Computed values

| Formula | Space group | Case | Theory | Result | experimental value |
|---|---|---|---|---|---|
| MgBe2B2C | I4/mmm | - | r2SCAN | computed energy band gap 0.00 eV | - |
| Pb2GeS4 | P2_1, no. 4 | - | r2SCAN+rVV10 | ε(0) 33.1 | - |
| La3WO6(BO3) | P63 | - | r2SCAN | volume 13.6 Å³/atom | volume = 13.25 Å³/atom (diffraction) |
| α-quartz-type GaAsO4 | - | - | r2SCAN+rVV10 | volume 13.3 Å³/atom | volume = 13.63 Å³/atom (293 K, diffraction) |
| Al2Pt2Ba | P4/nmm, no. 129 | - | PBEsol | formation energy -0.87 eV atom⁻¹ | - |
| K4Li3Be3BF16 | P-43n, no. 218 | - | r2SCAN+rVV10 | calculated density 2.20 g/cc; E_coh 4.82 eV atom⁻¹ | - |
| NbGaO4 | P2/c, no. 13 | - | r2SCAN+rVV10 | calculated density 5.96 g/cc; formation energy with respect to competing phases -21 meV atom⁻¹; E_coh 6.16 eV atom⁻¹ | - |
| Cu2NiSn | F-43m | - | r2SCAN+rVV10 | calculated density 9.53 g/cc; formation energy with respect to competing phases 90 meV atom⁻¹; E_coh 4.19 eV atom⁻¹; total DOS at the Fermi energy 0.36 per eV per atom | - |
| Ga | Fm-3m, no. 225 | non-spin-polarized | r2SCAN | calculated density 6.49 g/cc; E_coh 2.70 eV atom⁻¹; total DOS at the Fermi energy 0.40 per eV per atom | Ga (Cmce): cohesive energy = 2.78 eV per atom (0 K); Ga (α, Cmce): density = 5.9 g/cm³ |
| MoBeB4 | P6/mmm | - | PBE | net magnetization 0.00 μB per atom | - |
| alpha-LiGaO2 | R-3m | - | r2SCAN | largest principal effective mass of holes 1.71 m_e; energy separation to the next band at the valence band maximum 1.03 eV; minimum interband spacing to the next-higher band over near-edge electron states 2.93 eV; minimum splitting between the top two valence bands near the VBM 0.11 eV; energy separation between the CBM and the opposite-spin conduction band edge 0.00 eV; energy separation between the VBM and the opposite-spin valence band edge 0.00 eV | - |
| ZnBeSe2 | Pmc21 | - | a calculation of effective masses (r2SCAN on HSE06's structure, without spin-orbit coupling) | r²SCAN mean hole effective mass m_h* 0.62 m_e; m*_DOS,e 0.26 m_e; lightest principal electron mass 0.20 m_e; electron effective mass in the heaviest direction 0.28 m_e; energy of the next band above the CBM at the same k-point, relative to the CBM 0.32 eV; hole density-of-states effective mass 0.83 m_e | - |
| InHo2Li | Fm-3m, no. 225 | - | PBEsol, at 300 K with vibrations | vibrationally corrected PBEsol equilibrium volume at 300 K 24.71 Å³/atom | - |
| TiNa2O3 | P-1, no. 2 | - | HSE06, of the electrons alone, at long wavelengths | refractive index n 1.902; birefringence δ 0.269 | - |
| ZnBeSi4O10 | P2 | - | r2SCAN | volume 12.9 Å³/atom | - |
| ScGe | Cmcm, no. 63 | - | r2SCAN, from the Fermi surface | directionally averaged Drude plasma energy 4.01 eV | - |